First-principles data

Within AM05, cubic Pd2CuSn (Fm-3m, #225) is found to have a density of states within about 0.2 eV of the Fermi level of 0.378 states/eV per atom and a mean Fermi velocity of 9.286 10⁵ m/s. Within MS-B86bl, rhombohedral Ga3Al2N4P (R3m, #160) (-1.2% uniaxial strain along [0001]) is found to have a density of states within about 0.2 eV of the Fermi level of 0.058 states/eV per atom. rhombohedral In5N3As2 (R3m, #160) was studied in LDA (VWN), where its density of states within about 0.2 eV of the Fermi level equals 0.164 states/eV per atom. Within r2SCAN+rVV10, orthorhombic PdPtNi4B2 (Amm2, #38) (+1.6% biaxial strain in the (001) plane, other dimensions held) is found to have a density of states within about 0.2 eV of the Fermi level of 0.653 states/eV per atom, an energy relative to the unstrained cell of 8.407 meV/atom and a mean in-plane stress, positive in tension of 7.934 GPa. Within r2SCAN meta-GGA, orthorhombic Hf2Te (Cmcm, #63) is found to have a density of states within about 0.2 eV of the Fermi level of 0.525 states/eV per atom. Within HISS, monoclinic MnCoPd2Ni2 (P2/m, #10) (-1.5% uniaxial strain along [010]) (remark: doubtful: the cell isn't fully relaxed) is found to have a density of states within about 0.2 eV of the Fermi level of 0.313 states/eV per atom, a spin polarisation near the Fermi level of -40.38 %, a largest spin moment on one atom of 4.237 μB, an energy relative to the unstrained cell of -0.613 meV/atom and a uniaxial stress, positive in tension of -1.295 GPa. Ba2Pd3SiZn4 (C222) was studied in DFT (PBEsol), where its density of states within about 0.2 eV of the Fermi level equals 0.359 states/eV per atom. orthorhombic CrNi3Se2S2 (Cmm2, #35) was studied in MS1, where its density of states within about 0.2 eV of the Fermi level equals 0.941 states/eV per atom. Within r2SCAN-L, D019 Fe3Ge (P6_3/mmc, #194) (-1.2% uniaxial strain along [0001]) is found to have a density of states within about 0.2 eV of the Fermi level of 0.562 states/eV per atom, a spin polarisation near the Fermi level of -19.27 % and a largest spin moment on one atom of 2.230 μB. In experiments on unstrained Fe3Ge (hexagonal kagome, Mn3Sn type, P63/mmc), the ordered moment is 2 μB (for Fe). Within HISS, orthorhombic Mo4Ag3 (Fmmm, #69) is found to have a density of states within about 0.2 eV of the Fermi level of 0.576 states/eV per atom. Within MS-PBEl, tetragonal La2PdCuSb2O2 (P-4m2, #115) is found to have a density of states within about 0.2 eV of the Fermi level of 0.444 states/eV per atom. cubic Ru5Rh3 (Im-3m, #229) was studied in AM05, where its density of states within about 0.2 eV of the Fermi level equals 1.983 states/eV per atom, its spin polarisation near the Fermi level equals -3.63 % and its largest spin moment on one atom equals 0.251 μB. Within r2SCAN meta-GGA, VCr7 (I4/mmm) (at 2 GPa) is found to have a density of states within about 0.2 eV of the Fermi level of 0.535 states/eV per atom. CaWMnP2 (I-4m2) was studied in optB86b-vdW, where its density of states within about 0.2 eV of the Fermi level equals 0.652 states/eV per atom, its spin polarisation near the Fermi level equals -0.14 % and its largest spin moment on one atom equals 2.245 μB. hexagonal Ti6Ge2Pt (P-62m, #189) (on the lattice of Ti6Ge2Si) was studied in DFT (PBEsol), where its density of states within about 0.2 eV of the Fermi level equals 1.235 states/eV per atom, its shear modulus (Hill average) equals 59.56 GPa, its Young's modulus (Hill average) equals 159.2 GPa, its elastic constant C11 equals 260.3 GPa, its elastic constant C12 equals 131.2 GPa and its elastic constant C13 equals 141.3 GPa. orthorhombic TiHf2TaSi4 (Pmmm, #47) (+0.75% uniaxial strain along [100]) was studied in DFT (PBEsol), where its density of states within about 0.2 eV of the Fermi level equals 0.519 states/eV per atom, its energy relative to the unstrained cell equals 0.429 meV/atom and its uniaxial stress, positive in tension equals 1.188 GPa. tetragonal CoNi2Al (P4/mmm, #123) was studied in r2SCAN+rVV10, where its density of states within about 0.2 eV of the Fermi level equals 0.554 states/eV per atom, its mean Fermi velocity equals 3.057 10⁵ m/s, its spin polarisation near the Fermi level equals -62.89 %, its largest spin moment on one atom equals 1.753 μB and its orbital moment of the most magnetic element equals 0.067 μB. Within DFT-LDA, orthorhombic ordered Ge0.5Si3.5C (Imm2, #44) (at 1.5 GPa) is found to have a density of states within about 0.2 eV of the Fermi level of 0.104 states/eV per atom. Within WC, rhombohedral Fe4Ga3Ge (R3, #146) is found to have a density of states within about 0.2 eV of the Fermi level of 0.679 states/eV per atom, a spin polarisation near the Fermi level of -66.41 % and a largest spin moment on one atom of 1.932 μB. Within HSE06 hybrid DFT, hexagonal Y3CoAl3Si2 (P-62m, #189) (+1.5% shear strain between [0001] and [1-100]) is found to have a density of states within about 0.2 eV of the Fermi level of 0.188 states/eV per atom, an energy relative to the unstrained cell of 1.427 meV/atom and a shear stress of 1.634 GPa. Within vdW-DF2, monoclinic Y3Ni4Zn2 (C2/m, #12) (on the lattice of Sc3Ni4Zn2) is found to have a density of states within about 0.2 eV of the Fermi level of 0.469 states/eV per atom. Within TM, trigonal In4NPBi2 (P3m1, #156) (at 2 GPa) (remark: doubtful) is found to have a density of states within about 0.2 eV of the Fermi level of 0.449 states/eV per atom. hexagonal Ta4AuC2As (P-6m2, #187) was studied in optB88-vdW, where its density of states within about 0.2 eV of the Fermi level equals 0.365 states/eV per atom. cubic ordered Sc3Mg0.5Zn0.5O (Fm-3m, #225) (+1.6% biaxial strain in the (110) plane, other dimensions held) was studied in r2SCAN meta-GGA, where its density of states within about 0.2 eV of the Fermi level equals 0.503 states/eV per atom and its mean in-plane stress, positive in tension equals 3.684 GPa. tetragonal Pt8Cu (I4/mmm, #139) (on the lattice of Rh8Cu) was studied in AM05, where its density of states within about 0.2 eV of the Fermi level equals 1.116 states/eV per atom. Within r2SCAN+SOC, W2B (I4/mcm) (+1.8% shear strain between [001] and [100]) is found to have a density of states within about 0.2 eV of the Fermi level of 0.513 states/eV per atom. Within DFT-LDA, orthorhombic VRh (Cmmm, #65) (-2.25% uniaxial strain along [010], other dimensions held) is found to have a density of states within about 0.2 eV of the Fermi level of 0.815 states/eV per atom and a mean Fermi velocity of 2.690 10⁵ m/s. CoNi4 (I4/mmm) (on the lattice of RhNi4) was studied in DFT (PBEsol), where its density of states within about 0.2 eV of the Fermi level equals 1.494 states/eV per atom, its spin polarisation near the Fermi level equals -78.70 %, its largest spin moment on one atom equals 1.745 μB and its orbital moment of the most magnetic element equals 0.087 μB. Within DFT (PBEsol), monoclinic Ta2V4FeIr (Pm, #6) (+0.5% uniaxial strain along [010]) is found to have a density of states within about 0.2 eV of the Fermi level of 0.705 states/eV per atom, an energy relative to the unstrained cell of 0.456 meV/atom and a uniaxial stress, positive in tension of 1.961 GPa. Ta2Cr3Ru (R-3m) was studied in AM05, where its density of states within about 0.2 eV of the Fermi level equals 1.466 states/eV per atom. Within DFT (PBEsol), tetragonal Nb2MoRu4Ag (P4/mmm, #123) (-2% biaxial strain in the (001) plane) is found to have a density of states within about 0.2 eV of the Fermi level of 0.870 states/eV per atom, an energy relative to the unstrained cell of 4.064 meV/atom and a mean in-plane stress, positive in tension of -1.643 GPa. Within DFT-LDA, tetragonal Ba2Zn7Sn (P-4m2, #115) is found to have a density of states within about 0.2 eV of the Fermi level of 0.639 states/eV per atom.